DFT results

SCAN+rVV10 predicts that α-As$_2$Te$_3$ in C2/m, #12 (-2% equibiaxial strain in (001)) has a theoretical direct band gap of 0.530 eV. As measured, unstrained As2Te3 (monoclinic, C2/m) has a band gap of 1.0 eV (0 K).
DFT (PBEsol) gives Ge$_4$PdPt$_3$Zr$_4$ in P$\bar{4}$3m, #215 a conduction-band effective mass of 0.92 m_e.
DFT (PBEsol) gives Ti3TaO in Pm-3m (remark: without LO-TO splitting) a highest-frequency Γ mode without LO–TO splitting of 561 cm-1.
r2SCANh gives V3GaO8 in Cm a maximum local spin moment of 0.784 Bohr magnetons.
MS0 gives AgInSSe in Pm, #6 an average DOS within approximately ±0.4 eV of the Fermi level of 0.071 states/eV per atom and an AgInS$_2$–AgInSe$_2$ mixing energy (Pmn21 endmembers as reference) of 4.109 meV atom⁻¹.
r2SCAN meta-GGA predicts that As$_2$Ga$_2$InN in Imm2, #44 has a cell volume per atom of 19.9 Å³/atom.
PBEsol+DMFT predicts that CN$_2$Nb$_3$ in Amm2, #38 has a maximum dynamically screened moment of a d shell in the paramagnetic state of 0.042 Bohr magnetons, a largest unscreened (instantaneous) d-shell local moment of 1.630 Bohr magnetons and a quasiparticle mass enhancement factor m*/m$_b$ of 1.064.
MACE-MPA-0 (machine-learned potential) gives In$_2$TaTi in P4/mmm, #123 (remark: without LO-TO splitting) a highest-frequency Γ mode without LO–TO splitting of 188 cm-1.
MACE-MPA-0 (machine-learned potential) gives ordered Ba$_{0.75}$Sr$_{0.25}$NiSi in I4mm, #107 a polycrystalline transverse sound velocity of 1.684 km s⁻¹ and a Debye temperature from elastic wave velocities of 187.4 K.
HSE06 hybrid DFT gives Co$_3$NiRh$_2$Ti$_2$ in Fmmm, #69 a lowest zone-centre optic mode frequency (negative when imaginary) of 115.7 cm-1.
r2SCAN50 predicts that BiInO$_3$ in R3c, #161 has a cell volume per atom of 14.4 Å³/atom. Experiment gives BiInO3 (Pna21) a volume of 13.99 Å³/atom (diffraction).
r2SCAN meta-GGA predicts that Cu$_3$Nb$_2$O$_8$ in P$\bar{1}$, #2 (remark: not the ground state; without LO-TO splitting) has a highest-frequency Γ mode without LO–TO splitting of 796 cm-1. When it is measured, the highest zone-centre phonon is 886 cm⁻¹ (powder, 295 K, Raman).